Computed values

At the DFT-LDA level, Janus SnSSe shows a calculated bandgap of 0.58 eV. Experiment gives SnSSe (alloy, P-3m1) a band gap of 1.59 eV (nanostructure, diffuse reflectance).

According to PET-OMat-S+D3(BJ) (machine-learned potential), MoSeTe [Cm] has an E_form of -0.46 eV/atom.